First-principles data

KY(TeO3)2 (Pnma)
functional: optB86b-vdW
volume: 17.1 Å³ per atom
lab value: volume 17.39 Å³/atom (298 K, diffraction)

EuCd2P2 (P-3m1)
functional: rVV10
spin moment of Eu: 6.74 μB

YbAgGe (P-62m)
functional: revPBE+D3
lattice constant a: 7.004 Å
lattice constant c: 4.195 Å
lab value: a = 7.05, c = 4.14 Å (hexagonal ZrNiAl-type, 300 K, diffraction)

D022 VAl3 (I4/mmm)
functional: r2SCAN0
spin moment of V: 0.00 μB